* HfNi2 (Fd-3m, #227), at the lattice parameters of YNi2: LDA theoretical Eg 0.0 eV
* HfRuPtSi2 (I-4m2, #119): r2SCAN lowest zone-center optical phonon frequency (negative if imaginary) 79.37 cm-1
* rhombohedral germanium(II) telluride, (0001)-plane biaxial strain: +1.6%: MACE-MPA-0 (machine-learned potential) average volume per atom 29 Å^3/atom [expt.: unstrained GeTe (Fm-3m): volume 27.27 Å³/atom (diffraction)]
* c-boron monoarsenide, (001)-plane biaxial strain: -1.5%: PET-OMat-S+D3(BJ) (machine-learned potential) average volume per atom 13 Å^3/atom [expt.: unstrained BAs (F-43m): volume 13.63 Å³/atom (diffraction)]
* VRuSi (F-43m, #216): PBEsol average DOS within approximately ±0.2 eV of the Fermi level 1.482 states/eV per atom, Fermi velocity averaged over the Fermi surface 2.313 10⁵ m/s, polycrystalline shear modulus in the Voigt-Reuss-Hill approximation 37.74 GPa, Hill-averaged Young's modulus 106.5 GPa, elastic stiffness c11 236.8 GPa, elastic stiffness c12 179.1 GPa
* BaGaGeH (P3m1, #156): LDA average volume per atom 20 Å^3/atom
* calcite-type magnesium carbonate: PBE+D3 average volume per atom 10 Å^3/atom [expt.: volume 9.32 Å³/atom (diffraction)]
* fluorite cadmium difluoride: GW (G0W0 from PBEsol) theoretical lowest direct bandgap 6.157 eV [expt.: smallest direct gap 8.4 eV]
* stishovite (SiO2) (P42/mnm), +2% uniaxial strain along [110], other dimensions held: PBEsol mean nearest-neighbor separation 1.769 Å, shortest center-to-vertex distance in the Si coordination polyhedron 1.763 Å, longest center-to-vertex distance in the Si coordination polyhedron 1.861 Å
* NaTl-type lithium aluminide, uniaxially strained by +1% along [110]: LDA theoretical Eg 0.0 eV [expt.: unstrained LiAl (NaTl type, Fd-3m): band gap 0 eV (metallic, no gap)]
* ScAgSe2 (P-3m1, #164), (0001)-plane biaxial strain: +1.5%: PBEsol average volume per atom 21 Å^3/atom
* 3C-metallic silver: PBE elastic stiffness c44 41.56 GPa, ν (Hill average) 0.362, vL (polycrystal) 3.562 km/s, polycrystalline shear wave velocity 1.655 km/s, elastic Debye temperature θD 212.4 K [expt.: C44 46.1 GPa (fcc, 298 K), Poisson's ratio 0.37 (fcc, 298 K), longitudinal speed of sound 3.6 km/s (isotropic), transverse speed of sound 1610 m/s, or 1.61 km/s (298 K), Debye temperature 225 K (fcc)]
* YSeH (P-6m2), +0.8% uniaxial strain along [11-20]: PBE0@PBE theoretical lowest direct bandgap 3.392 eV
* rock-salt lanthanum monophosphide, +1.5% uniaxial deformation along [001], cell otherwise fixed: LDA (VWN) average DOS within approximately ±0.2 eV of the Fermi level 0.092 states/eV per atom
* LaPb3 (Pm-3m, #221): r2SCAN E_form -0.6 eV/atom [expt.: formation enthalpy -49.18 kcal/mol (AuCu3 type, 298 K, DTA)]
* K7NaS4 (P-43m): PBEsol volumetric mass density 1.850 g/cm³, mean nearest-neighbor separation 3.114 Å, lattice parameter along the a axis 7.252 Å, average distance from Na to its 4 nearest neighbors 3.059 Å, average distance from K to its 4 nearest neighbors 3.153 Å